First-principles data

ensemble Monte Carlo (on r²SCAN's valleys corrected by HSE06) predicts that CsLaZnTe3 (Cmcm) (remark: with couplings borrowed from higher states) has a mean velocity of electrons over their first 50 nm at 100 kV/cm of 0.69 10⁷ cm/s and a drift velocity of electrons at 100 kV/cm of 0.64 10⁷ cm/s.
r²SCAN predicts that GaAl2N3 (Cmc2_1) (temperature: 300) has a lattice thermal conductivity along c at 300 K by the Boltzmann equation in r2SCAN of 118.82 W/(m K).
r²SCAN, for the best-conducting or the mean polarisation predicts that TaRuP (Pnma) (remark: above a zero of ε1 at 0.27 eV that is too damped to count) has an energy of the lowest plasmon for the best-conducting or the mean polarisation of 23.70 eV.
r²SCAN+rVV10 predicts that NbBe2 (P6_3/mmc) has a bulk modulus of 159 GPa.
r²SCAN+rVV10 predicts that Ta4BTe8 (Pbam) has a shear modulus of 29 GPa and a Young's modulus of 65 GPa.
r²SCAN+rVV10 gives Tl3BSe2S (P2_1/m) a density of 7.30 g/cm³, an energy above competing phases of 20 meV/atom and a cohesive energy of 3.54 eV/atom.
anisotropic Eliashberg theory in r²SCAN predicts that inverse perovskite La3SnN has a superconducting temperature by anisotropic Eliashberg theory in r2SCAN of 1.9 K.
GGA-PBEsol gives Ti5Sn3O (P6_3/mcm) a density of 6.95 g/cm³, an energy above competing phases of 6 meV/atom and a states at Fermi level of 0.60 per eV per atom.
r²SCAN gives MgZn2O3 (Imm2) (remark: without LO-TO splitting) a top optical phonon of 545 cm⁻¹.
HSE predicts that Nd2Mo4O15 (P-1) (remark: 4f levels left out) has a calculated least direct gap of 4.82 eV and a calculated band gap with spin-orbit coupling of 4.78 eV.
r²SCAN gives Sc2ZnSi3 (Fmmm) a net moment of 0.0 μB per atom.
G0W0 with the Wannier-Mott model (from r²SCAN) predicts that CdZn4S5 (I-4) (remark: with the binding by the Wannier-Mott model) has a calculated optical gap by G0W0 and the Bethe-Salpeter equation of 3.27 eV and an energy of the lowest direct exciton by G0W0 and the Bethe-Salpeter equation of 3.27 eV. Measurements on CdZn4S5 (alloy, F-43m) find a band gap of 3.25 eV (film, 190 nm, optical absorption).